Task: estimate the PBEsol result for a free-standing 2D crystal of WMoS4 (+0.75% uniaxial strain along a shortest lattice vector).
Answer: VBM depth below vacuum 5.9 eV

Q: What does PBEsol give for CsGaOSe (Pmm2, orthorhombic) (at 2 GPa)?
A: The DOS within ~0.2 eV of EF is 0.219 states/eV per atom and the average electron speed at the Fermi level is 3.461 10⁵ m/s.

Q: What does PBEsol give for VNbSe4 (Cmmm, orthorhombic) (+1% biaxial strain in the (001) plane)?
A: The net spin moment is 0.1 μB/atom.

Q: What does SevenNet-l3i5 (machine-learned potential) give for AgCrTe2 (R3m, rhombohedral) (+3% biaxial strain in the (0001) plane)?
A: The atomic volume is 28 A^3/atom.

Task: estimate the rev-vdW-DF2 result for Zr2Ti2NbN5 (C2/m, monoclinic) (-3% biaxial strain in the (001) plane).
Answer: atomic volume 10 A^3/atom

Task: estimate the LDA result for Sn5Ge7 (P3, trigonal).
Answer: DOS within ~0.4 eV of EF 0.140 states/eV per atom

Task: estimate the PBEsol result for niobium pentoxide (Pmmn, orthorhombic).
Answer: frequency of the lowest Γ-point optical mode (negative values denote imaginary frequencies) 37.41 cm^-1

Task: estimate the r2SCAN result for B2 TiOs (Pm-3m, cubic).
Answer: DOS within ~0.2 eV of EF 0.182 states/eV per atom

Q: What does SevenNet-l3i5 (machine-learned potential) give for Ta2Nb4C3 (P-3m1, trigonal) (-0.75% uniaxial strain along [1-100])?
A: The strain energy per atom is 0.609 meV atom⁻¹ and the σ_uniaxial (tensile > 0) is -1.810 GPa.

Q: What does rVV10 give for SrCdO2 (P4/mmm, tetragonal)?
A: The atomic volume is 16 A^3/atom.

Q: What does PBE give for copper indium sulfide (P3m1, trigonal)?
A: The ρ is 4.580 g/cm^3, the average nearest-neighbor distance is 2.377 angstrom, the length of lattice vector a is 3.947 angstrom, the c lattice constant is 6.515 angstrom and the mean S-site bond distance (CN = 4) is 2.443 angstrom.
As measured, CuInS2 (chalcopyrite, I-42d) has a density of 4.75 g/cm³.

Task: estimate the LDA result for LaHg2 (P6/mmm, hexagonal) (-3% biaxial strain in the (0001) plane) (remark: doubtful).
Answer: strain energy per atom 17.48 meV atom⁻¹

Task: estimate the r2SCAN+rVV10 result for β-bismuth monoiodide (C2/m, monoclinic).
Answer: calculated energy gap 0.8 eV
In experiments on it, the band gap is 0.14 eV (ARPES on cleaved).

Task: estimate the rSCAN result for GaAl2BN4 (Pm).
Answer: electron band mass 0.33 mₑ

Task: estimate the r2SCAN result for BaSrNb2O6 (P4/mmm, tetragonal) (-2.25% biaxial strain in the (001) plane) (remark: doubtful: it includes the strain energy of another functional's geometry).
Answer: strain energy per atom 26.61 meV atom⁻¹

Task: estimate the PBE result for a free-standing 2D crystal of Ga2TeSe (-1% uniaxial strain along a shortest lattice vector).
Answer: calculated minimum direct band gap 1.154 eV

Task: estimate the PBE result for Cd3ZnS2Se2 (Pm, monoclinic) (+0.75% uniaxial strain along [010]).
Answer: electron band mass 0.09 mₑ

Q: What does rSCAN give for luzonite Ga3AlAs4 (P-43m, cubic) (at 4 GPa)?
A: The atomic volume is 22 A^3/atom.

Task: estimate the MACE-MPA-0 (machine-learned potential) result for Li2PbO2 (C2/c) (remark: without LO-TO splitting).
Answer: ω_max(Γ) 744 cm^-1

Q: What does r2SCAN+rVV10 give for Cu3Au-type PdAu3?
A: The frequency of the lowest Γ-point optical mode (negative values denote imaginary frequencies) is 93.84 cm^-1.

Task: estimate the optB88-vdW result for PtNiGe2 (P21/m, monoclinic) (+1.5% biaxial strain in the (001) plane, other dimensions held).
Answer: DOS within ~0.2 eV of EF 0.388 states/eV per atom, strain energy per atom 6.940 meV atom⁻¹ and average in-plane stress (tensile positive) 4.424 GPa

Task: estimate the PBE result for Ba3SrHf2O8 (Amm2, orthorhombic) (remark: doubtful: it includes the strain energy of another functional's geometry).
Answer: ΔHf -3.1 eV atom⁻¹

Q: What does r2SCAN give for TaZrC (P3m1, trigonal)?
A: The ρ is 10.26 g/cm^3, the average nearest-neighbor distance is 2.234 angstrom, the length of lattice vector a is 3.202 angstrom, the c lattice constant is 5.179 angstrom and the mean Zr-site bond distance (CN = 3) is 2.314 angstrom.

Q: What does PBE+D3(BJ) give for WMoS2Te2 (P-6m2, hexagonal)?
A: The K0 is 58 GPa.